crystal; space group; theory; result; experiment
As3Be3Y; R-3, rhombohedral; r2SCAN; net magnetic moment μ 0.00 μB per atom; -
Na4AuTeO6; C2/m; r2SCAN; "largest site-resolved magnetic moment 0.41 μB; μ_0M_s 0.00 T; energetic preference for ferromagnetism over the lowest-lying alternative ordering -70 meV per magnetic atom"; -
Si4U2W3; P21/c, monoclinic; r2SCAN; E_f -0.35 eV/atom; -
MoNaO4Rb; P21, monoclinic; r2SCAN; compression modulus 26 GPa; -
KLuPtHfO6; R3; r2SCAN+rVV10; average volume per atom 12.5 Å³/atom; -
Ca3MnN3; Cmcm; r2SCAN; "largest site-resolved magnetic moment 1.56 μB; μ_0M_s 0.00 T; energetic preference for ferromagnetism over the lowest-lying alternative ordering -33 meV per magnetic atom"; -
CeInIr; P-62m, hexagonal; PBE; average volume per atom 22.2 Å³/atom; -
SrHfP2; R-3m; HSE06; calculated energy band gap 0.00 eV; -
LiBC (lithium borocarbide); P63/mmc, hexagonal; PBE; "shear modulus G 130 GPa; E 304 GPa"; -
AsLiMn2O6; P-1, triclinic; r2SCAN+U; "largest site-resolved magnetic moment 3.29 μB; energetic preference for ferromagnetism over the lowest-lying alternative ordering -43 meV per magnetic atom"; -
BaAg4TeSe2; R-3m; r2SCAN+rVV10; E_f -0.64 eV/atom; -
F6HgZr; I4122, tetragonal; r2SCAN; calculated energy band gap 3.31 eV; -
AsLiRhTi; F-43m, cubic; r2SCAN; E_f -0.59 eV/atom; -
Br5Fr4Tl; R-3m, rhombohedral; r2SCAN+rVV10; "calculated density 5.32 g/cc; E_hull (compound itself excluded from the hull) 57 meV atom⁻¹"; -
Ge2K2O7Zr; C2/c, monoclinic; G0W0 with the Bethe-Salpeter equation (from r2SCAN); "calculated optical band gap (G0W0-BSE) 5.94 eV; lowest direct exciton energy (G0W0+BSE) 5.97 eV; calculated binding energy of the exciton associated with the optical gap 0.93 eV"; -
GdHg2Cd; Fm-3m; r2SCAN; compression modulus 71 GPa; -
CuFe2NaO4; P21, monoclinic; r2SCAN; "largest site-resolved magnetic moment 3.50 μB; μ_0M_s 0.00 T; energetic preference for ferromagnetism over the lowest-lying alternative ordering -405 meV per magnetic atom"; -
Be2N2Ni; P-3m1, trigonal; PBE; compression modulus 206 GPa; -
Ag2FeSnSe4; Pmn21; r2SCAN+rVV10; calculated energy band gap 0.25 eV; -
Fe2Se3 (iron(III) selenide); Imm2, orthorhombic; r2SCAN; average volume per atom 24.4 Å³/atom; -
Cr2FeO8Rb; C2/m, monoclinic; r2SCAN+U; "largest site-resolved magnetic moment 3.99 μB; μ_0M_s 0.00 T; energetic preference for ferromagnetism over the lowest-lying alternative ordering -7 meV per magnetic atom"; -
ordered Cs0.5Li0.5F; C2/c, monoclinic; HSE06; average volume per atom 18.2 Å³/atom; volume 17.88 Å³/atom (diffraction)
GaRhY; Pnma, orthorhombic; PBE; "shear modulus G 29 GPa; E 79 GPa"; -
CaSi3SrTb3; P-31m, trigonal; r2SCAN; E_f -0.61 eV/atom; -